Simulation summary

Within hybrid DFT (HSE06), RbUF6 (space group R-3, no. 148) is found to have a volume of 18.7 Å³/atom.
Ti5Pt3Ni2Ge5 (space group C2) (at 15 GPa) was studied in PET-OMat-S+D3(BJ) (machine-learned potential), where its volume equals 15.1 Å³/atom.
IrGe (space group P6_3/mmc, no. 194) was studied in optB88-vdW, where its volume equals 16.8 Å³/atom. When IrGe (Pnma) is measured, the volume is 15.37 Å³/atom (diffraction).
Within DFT (r2SCAN), MgV2O4 (space group Cmcm, no. 63) (spin polarization neglected) is found to have a volume of 9.0 Å³/atom. When MgV2O4 (Fd-3m) is measured, the volume is 10.66 Å³/atom (diffraction).
Within OFR2, HfRu3C (space group Pm-3m, no. 221) (-1.6% (110) biaxial strain) is found to have a volume of 13.0 Å³/atom.
CuAl6 (space group I4/mmm, no. 139) (-0.75% (001) biaxial strain) was studied in DFT-PBEsol, where its volume equals 15.2 Å³/atom.
NbI5 (niobium pentaiodide) (space group P-1, no. 2) (at 4 gigapascals) was studied in rev-vdW-DF2, where its volume equals 32.2 Å³/atom. When NbI5 (P-1) at ambient pressure is measured, the volume is 37.95 Å³/atom (diffraction).
ZrPdAuPb (space group F-43m, no. 216) was studied in DFT-PBEsol, where its volume equals 19.3 Å³/atom.